In4GaAlSb6 (P3m1); PET-MAD-S 1.6 (machine-learned potential); bulk modulus 45 GPa
TaSe2 (P-6m2), Ga substituting for Ta (site 1 of 3), 6.25% Ga; BEEF-vdW; density of states within about 0.4 eV of the Fermi level 0.639 states/eV per atom
HfAu5 (Cmmm), (010) surface, 18.1 Å film; r2SCAN+SOC; work function 4.98 eV
GdNbO4 (gadolinium niobate) (C2/c, No. 15), Hf_Nb, 1/4 substitution; hybrid DFT (HSE06); computed widest gap near the Fermi level 4.273 eV; computed gap between filled and empty levels 0.386 eV; net spin moment of the cell 27 μB; largest spin moment on one atom 6.949 μB; vs observed: GdNbO4 (C2/c): optical gap = 4.93 eV (from a fit that allows for excitons, at an unstated temperature, by diffuse reflectance, on a powder)
CsMnCl3 (cesium manganese trichloride) (R3m, No. 160), Cu_Mn (site 2 of 3), 1/6 substitution; BEEF-vdW; net spin moment of the cell 5.949 μB; largest spin moment on one atom 4.472 μB
Ge6As4SbP (Cm); DFT (LDA) (remark: doubtful: it includes the strain energy of another functional's geometry); energy of formation 0.02 eV/atom
Ag3Au2La3(10-10) slab (P-62m, No. 189), film 19.3 angstroms in thickness; hybrid DFT (HSE06); work function 3.05 eV
BO3Sb, Ti_Sb in a sheet, 1/6 substitution; DFT-PBEsol (remark: doubtful); computed widest gap near the Fermi level 2.372 eV